Calculated properties

| crystal | symmetry | case | functional | remark | result | experiment |
|---|---|---|---|---|---|---|
| Zn₂MnI₆ | P3̄1m, trigonal | - | HLE17 | - | largest on-site spin moment 4.537 μB | - |
| CsZnScF₆ | P312, trigonal | - | HSE06 hybrid DFT | - | calculated E_g^dir 7.944 eV | - |
| CsLiSnBr₅Cl | P1, triclinic | - | MACE-MPA-0+D3(BJ) (machine-learned potential) | - | transverse acoustic velocity v_T in polycrystalline form 1.103 km/s; elastic Debye temperature θ_D 111.1 K | - |
| Rb2TlKH4 | Cmmm | - | revPBE0 | - | calculated E_g^dir 3.792 eV; VRH shear modulus G 9.34 GPa; aggregate Young's modulus Y (VRH) 22.33 GPa; Hill-averaged Poisson ratio 0.196; longitudinal wave velocity of the polycrystalline aggregate 2.694 km/s; transverse acoustic velocity v_T in polycrystalline form 1.657 km/s | - |
| YMoSi | P4/nmm | - | HSE06 hybrid DFT | - | enthalpy of formation -0.59 eV per atom | - |
| HfCuAl5 | P4/mmm | - | PET-OMat-S (machine-learned potential) | - | atomic volume 16.8 Å3/atom | - |
| MgCuP | P6₃mc, hexagonal | - | HSE06 hybrid DFT | - | electron band mass 0.36 m_0 | - |
| Ca₂AuCu | P4/mmm, tetragonal | - | DFT (PBEsol) | - | enthalpy of formation -0.37 eV per atom | - |
| GaAg3 | Pm-3m | - | rVV10 | - | atomic volume 17.9 Å3/atom | - |
| Al₂Te₃ | Cc, monoclinic | P = 2 GPa | TPSSh | - | calculated E_g^dir 2.078 eV | Al2Te3 (wurtzite, P63mc) at ambient pressure: optical gap 2.2 eV (300 K) |
| MoTlOCl₄ | C2, monoclinic | biaxial ε_∥ = -0.75%, (100) plane | r2SCAN+rVV10 | - | net magnetic moment μ 0.14 Bohr magnetons per atom | - |
| quartz (SiO₂) | P3₂21, trigonal | - | DD-RSH-CAM | - | calculated E_g^dir 11.24 eV | SiO2 (P42/mnm): optical gap 8.75 eV (single crystal, 290 K, optical absorption threshold) |
| CdZn₃Se₂Te₂ | R3m, rhombohedral | +2.25% uniaxial deformation along [112̄0], cell otherwise fixed | HSE06 hybrid DFT | - | calculated E_g^dir 0.844 eV; strain-induced change in total energy 3.415 meV/atom; uniaxial stress (tension positive) 1.732 GPa | - |
| GaAl₂P₂As | P3m1, trigonal | P = 0.5 GPa | DFT (PBEsol) | - | atomic volume 21.0 Å3/atom | - |
| Zr₂Mo | P3̄m1, trigonal | lattice fixed to that of Ta₂Mo | DFT (PBEsol) | - | ρ_0λ along c 6.899 10⁻¹⁶ Ω m² | - |
| Nb6CN5 | P-31m | - | HSE06 hybrid DFT | - | atomic volume 10.5 Å3/atom | - |
| RbYSeTe | R3m, rhombohedral | - | HSE06 hybrid DFT | - | electron band mass 0.50 m_0 | - |
| CSi₂ | P2/m, monoclinic | - | HSE06 hybrid DFT | - | D(E) averaged from about 0.4 eV below to about 0.4 eV above E_F 0.119 states/eV per atom | - |
| YCo₄Sn | Cmmm, orthorhombic | - | r2SCAN meta-GGA | - | atomic volume 15.8 Å3/atom | - |
| V2Ni2GeSi | P4mm | - | HSE06 hybrid DFT | - | calculated band-gap energy 0.00 eV | - |
| Ca₆AlGa₃As₈ | P1, triclinic | - | r2SCAN meta-GGA | doubtful | static ε_r 19.7 | - |
| MgCdZn₂Te₄ | I4̄2m, tetragonal | - | DFT (PBEsol) | doubtful | static ε_r 10.6 | - |
| TiV2Ir | F-43m | - | MS1 | - | D(E) averaged from about 0.2 eV below to about 0.2 eV above E_F 0.761 states/eV per atom; average Fermi velocity 3.767 10⁵ m/s | - |
| ZnCuAg₄ | C2/m, monoclinic | - | r2SCAN meta-GGA | - | calculated density 9.833 g/cm3; nearest-neighbor distance averaged over all atoms 2.757 Å; length of lattice vector a 4.759 Å; lattice parameter b 8.701 Å; c-axis lattice parameter 4.755 Å; interaxial angle β in the conventional cell 106.0 degrees | - |
| Pb2CdSnTe4 | R-3m | - | DFT (PBEsol) | without LO-TO splitting | highest phonon wavenumber at q = 0 (without LO–TO splitting) 130 cm⁻¹ | - |
| TiRu3 | Pm-3m | - | HSE06 hybrid DFT | - | atomic volume 13.8 Å3/atom | - |
| AlNb₂Ru₃ | P4/mmm, tetragonal | - | HSE06 hybrid DFT | - | calculated band-gap energy 0.00 eV | - |
| Sb₃GaN₂As₂ | Amm2, orthorhombic | - | r2SCAN meta-GGA | - | atomic volume 20.0 Å3/atom | - |
| La₃YAl₄S₁₂ | Pm, monoclinic | - | r2SCAN meta-GGA | - | lowest optical-branch frequency at the BZ center (negative for an imaginary mode) 73.85 cm⁻¹; ε_∞ (isotropic average) 6.953; directionally averaged long-wavelength refractive index 2.637 | - |
| CaIrSn₃ | I4mm, tetragonal | - | r2SCAN meta-GGA | - | D(E) averaged from about 0.2 eV below to about 0.2 eV above E_F 0.360 states/eV per atom; directionally averaged bare plasma frequency 3.769 eV; in-plane Drude plasma frequency 3.335 eV; Drude ħω_p (c-axis component) 4.515 eV; directionally averaged resistivity–mean free path product 22.88 10⁻¹⁶ Ω m²; ρλ figure of merit for basal-plane transport 28.62 10⁻¹⁶ Ω m² | - |
| MgCaNi₂P₂ | P3̄m1, trigonal | - | r2SCAN meta-GGA | - | D(E) averaged from about 0.2 eV below to about 0.2 eV above E_F 0.425 states/eV per atom; directionally averaged bare plasma frequency 4.620 eV; in-plane Drude plasma frequency 5.027 eV; Drude ħω_p (c-axis component) 3.675 eV; directionally averaged resistivity–mean free path product 12.87 10⁻¹⁶ Ω m²; ρλ figure of merit for basal-plane transport 11.24 10⁻¹⁶ Ω m² | - |
| Y₆Ge₂Te₃Se | C2, monoclinic | - | r2SCAN meta-GGA | - | calculated density 5.773 g/cm3; nearest-neighbor distance averaged over all atoms 2.922 Å; length of lattice vector a 7.343 Å; lattice parameter b 12.91 Å; c-axis lattice parameter 7.335 Å; interaxial angle β in the conventional cell 109.4 degrees | - |